When Sc2AsSb (R-3m) (+1.5% biaxial strain in the (10-10) plane) is calculated with r2SCAN meta-GGA, the lattice parameter c is 20.20 angstrom, the calculated density is 5.091 g cm⁻³, the average nearest-neighbor distance ⟨dNN⟩ is 2.803 angstrom, the distance from antimony to the closest atom in its first coordination shell is 2.933 angstrom, the first-shell Sb bond distance (max.) is 2.950 angstrom and the lattice strain Δd/d0 of the (10-10) planes is -1.122 %.
We ran PBEsol+D3(BJ) on monoclinic Ba2Si3O8 (P2_1) ((001) biaxial strain, ε∥ = +1.5%, ε⊥ = 0) and found that its average electron effective mass is 0.44 m_0.
We ran r2SCAN meta-GGA on Nb4Ta3Mo2 (P-3m1) (on the lattice of Nb4W3Mo2) (remark: doubtful) and found that its mean density of states in a window of roughly ±0.2 eV centred on EF is 0.946 states/eV per atom.
When tetragonal Sr2Pt3CuSn4 (P-4m2) is calculated with DFT (PBEsol), the ΔHf is -0.70 eV/atom.
When Ti2MoNi (P4/mmm) is calculated with DFT-LDA, the ΔHf is -0.31 eV/atom.
When X2-Y2SiO5 (C2/c) ((010) biaxial strain, ε∥ = +1.5%, ε⊥ = 0) is calculated with DFT (PBEsol) (remark: doubtful), the harmonic average of the effective mass of holes over crystal directions is 1.819 m_0.
We ran PBEsol+D3(BJ) on cubic NaCdF3 (Pm-3m) and found that its ΔHf is -2.20 eV/atom.
When monoclinic Cs2H2Te (C2/c) (-1% (010) biaxial strain) is calculated with HSE06 hybrid DFT, the average volume per atom is 35.6 Å^3/atom.
When cubic Zn4C (Pm-3m) is calculated with DFT (PBEsol), the Poisson's ratio (Hill) is 0.447.
We ran r2SCAN+D3(BJ) on C6H16Al2Cl4N2 (P-1) (+0.5% uniaxial strain along [010]) and found that its average volume per atom is 11.2 Å^3/atom.
We ran DFT-LDA on trigonal NbMo2CrN4 (P3m1) (P3m1 site ordering, fraction of unlike pairs = 4%) and found that its mean density of states in a window of roughly ±0.4 eV centred on EF is 0.555 states/eV per atom.
When orthorhombic ordered Sr2InHg3Sn1.5Ge2.5 (Fmm2) is calculated with rVV10, the mean density of states in a window of roughly ±0.4 eV centred on EF is 0.315 states/eV per atom.
When triclinic C8H10ClNO (P-1) is calculated with r2SCAN+D3(BJ) (remark: doubtful), the harmonic average of the effective mass of holes over crystal directions is 2.358 m_0.
When monoclinic C6Cl4S6Os2 (C2/m) (at 2 gigapascals) is calculated with r2SCAN+rVV10, the average volume per atom is 23.2 Å^3/atom.
When Nb6InGa (Pm-3) (+1.2% uniaxial strain along [111]) is calculated with PBEsol+DMFT, the maximum long-time d-shell magnetic moment in the paramagnetic phase is 0.202 Bohr magnetons, the largest instantaneous d-shell magnetic moment is 1.746 Bohr magnetons and the effective mass enhancement is 1.140.
When trigonal Mg3Cu2Zn2P4 (P-3m1) ([11-20] axis strained by -2.4%, remaining dimensions unchanged) is calculated with r2SCAN meta-GGA, the average nearest-neighbor distance ⟨dNN⟩ is 2.421 angstrom, the distance from zinc to the closest atom in its first coordination shell is 2.369 angstrom and the first-shell Zn bond distance (max.) is 2.824 angstrom.
We ran r2SCAN meta-GGA on triclinic GaB4As3PSb (P1) (-1% (100) biaxial strain) and found that its cell parameter a is 5.031 angstrom, its lattice parameter b is 6.043 angstrom, its lattice parameter c is 6.056 angstrom, its calculated density is 5.291 g cm⁻³, its average nearest-neighbor distance ⟨dNN⟩ is 2.076 angstrom and its distance from antimony to the closest atom in its first coordination shell is 2.259 angstrom.
When tetragonal Ba4BiTe2I (I4/mmm) is calculated with LAK, the ΔHf is -1.77 eV/atom.
We ran MACE-MPA-0 (machine-learned potential) on tetragonal Zn2SnMg2Se5 (I4mm) (remark: without LO-TO splitting) and found that its ω_max(Γ) is 214 cm-1.
We ran DFT (PBEsol) on tetragonal CsNaMnCl4Br2 (I-4m2) (remark: doubtful) and found that its harmonic average of the effective mass of holes over crystal directions is 1.201 m_0.
We ran r2SCAN meta-GGA on trigonal LaLuO3 (P3m1) and found that its ΔHf is -3.74 eV/atom.
We ran HSE06+D3 on trigonal Sn2PtS3Se3 (P3m1) (+1% [1-100] uniaxial strain) and found that its cell parameter a is 3.712 angstrom, its lattice parameter c is 17.66 angstrom, its calculated density is 6.068 g cm⁻³, its average nearest-neighbor distance ⟨dNN⟩ is 2.547 angstrom, its distance from selenium to the closest atom in its first coordination shell is 2.481 angstrom and its first-shell Se bond distance (max.) is 2.675 angstrom.
We ran MACE-MPA-0 (machine-learned potential) on W5VN6 (P3m1) and found that its lowest ω_opt(Γ) (< 0 if imaginary) is 30.27 cm-1.
When orthorhombic BeZn3TeS3 (Imm2) (Cm site ordering, fraction of unlike pairs = 42%) is calculated with PET-MAD-S 1.6 (machine-learned potential), the ΔHf is -0.87 eV/atom.
We ran DFT (PBEsol) on InScB2N4 (P3m1) and found that its average volume per atom is 10.1 Å^3/atom.
When Ir4NiCu5 (P3m1) is calculated with MACE-MPA-0 (machine-learned potential), the bulk modulus B0 is 217 GPa.
When rhombohedral Pb2SnHg2S5 (R3m) is calculated with HSE06 hybrid DFT, the computed energy gap is 0.33 eV.
When orthorhombic TlSbF8 (Amm2) is calculated with DFT (PBEsol) (remark: doubtful), the harmonic average of the effective mass of holes over crystal directions is 2.604 m_0.
We ran DFT (PBEsol) on orthorhombic BaTi2O5 (Pnma) (-0.8% [010] uniaxial strain) and found that its computed energy gap is 2.81 eV. As measured, BaTi2O5 (C2) has an optical gap of 3.4 eV (roughly, at an unstated temperature, from the optical absorption edge, on a single crystal).
We ran TASK on hexagonal NbMnGaC (P-6m2) (constrained to the VMnGaC lattice) and found that its mean density of states in a window of roughly ±0.2 eV centred on EF is 0.465 states/eV per atom, its spin polarization around the Fermi energy is -7.03 % and its highest spin moment of any atom is 2.367 Bohr magnetons.
We ran DFT (PBEsol) on hexagonal V5Ni (P6_3/mmc) and found that its optical reflectance for 589 nm light is 62.58 %, its refractive index at a wavelength of 589 nm is 3.698, its optical constant k at λ = 589 nm is 4.178, its refractive index at a wavelength of 193 nm is 0.978 and its optical constant k at λ = 193 nm is 2.483.
When Y4CoTe3 (Cmmm) is calculated with DFT (PBEsol), the ΔHf is -1.03 eV/atom.